crystal  space group  system  theory  remark  result  experiment
In₂GeSiO₇  Cm, no. 8  uniaxially strained by -0.75% along [100]  PBE0@PBE  -  calculated energy band gap 5.02 eV  -
β-MoSi2  P6222  -  r2SCAN meta-GGA  -  calculated energy band gap 0.15 eV  -
δ′-niobium(III) nitride  -  uniaxially strained by -0.8% along [11̄00]  r2SCAN meta-GGA  -  lattice constant a 2.913 Å; unit-cell parameter c 5.850 Å; crystallographic density Dx 8.211 g/cm³; mean nearest-neighbor separation 2.229 Å; shortest bond length from Nb to its first coordination sphere 2.229 Å; maximum distance from Nb to its first-shell neighbors 2.234 Å  unstrained NbN (hexagonal, P63/mmc): a = 2.968, c = 5.548 Å; unstrained NbN (δ, cubic, Fm-3m): density 8.3 g/cm³
hcp cobalt metal  -  -  r2SCAN meta-GGA  doubtful: it includes the strain energy of another functional's geometry  energy relative to bcc 30.81 meV per atom  -
WN2  Fd-3m  +3% uniaxial strain along [001]  GGA-PBE  doubtful  mh* (harmonic average over directions) 0.220 mₑ  -
Pb₂SiGeN₄  P3m1, no. 156  +1% (0001) biaxial strain  HSE06@PBE  -  calculated direct band gap 2.289 eV  -
ZnFe2Se4  Fd-3m  -  MACE-MPA-0 (machine-learned potential)  -  ΔHf -0.34 eV/atom  -
intermetallic RuNi  R3̄m, no. 166  -  SCAN  -  mean density of states in a window of roughly ±0.2 eV centred on EF 1.095 states/eV per atom; Fermi-surface average of vF 4.276 10⁵ m/s  -
vanadium(IV) carbide (VC)  P6₃/mmc, no. 194  initialized in the NiAs-type phase  r2SCAN meta-GGA  doubtful: it includes the strain energy of another functional's geometry  relative energy (rocksalt phase = 0) 235.2 meV per atom  -
tungsten molybdenum silicide (W₂MoSi₆)  C222, no. 21  2.5 GPa  DFT-LDA  -  volume per atom 13.0 Å³ per atom  -
intermetallic TiAl₂NbCo₈  R3m, no. 160  -  MACE-MPA-0 (machine-learned potential)  -  incompressibility 186 GPa  -
Ag3AsSe3  R3c  at 3 GPa  PET-MAD-S 1.6 (machine-learned potential)  -  volume per atom 21.8 Å³ per atom  Ag3AsSe3 (R3c) at ambient pressure: volume 23.06 Å³/atom (diffraction)
intermetallic ZrTiCu₂  Cm, no. 8  uniaxially strained by -0.5% along [001]  DFT-LDA  -  mean density of states in a window of roughly ±0.4 eV centred on EF 1.095 states/eV per atom; highest spin moment of any atom 0.001 μB  -
LiScO2  P63/mmc  -  MACE-MPA-0 (machine-learned potential)  without LO-TO splitting  highest optical phonon frequency at Γ 893 cm^-1  -
Ge₃Si₅  P3m1, no. 156  -1% (0001) biaxial strain  GW (G0W0 from PBE)  -  calculated energy band gap 0.81 eV  -
InPbO2  P4/mmm  -  MACE-MPA-0 (machine-learned potential)  -  shear modulus (VRH average) 29.76 GPa; modulus of elasticity (Hill average) 78.12 GPa; elastic constant C11 101.3 GPa; elastic constant C12 54.91 GPa; elastic constant C13 45.93 GPa; elastic constant C33 129.8 GPa  -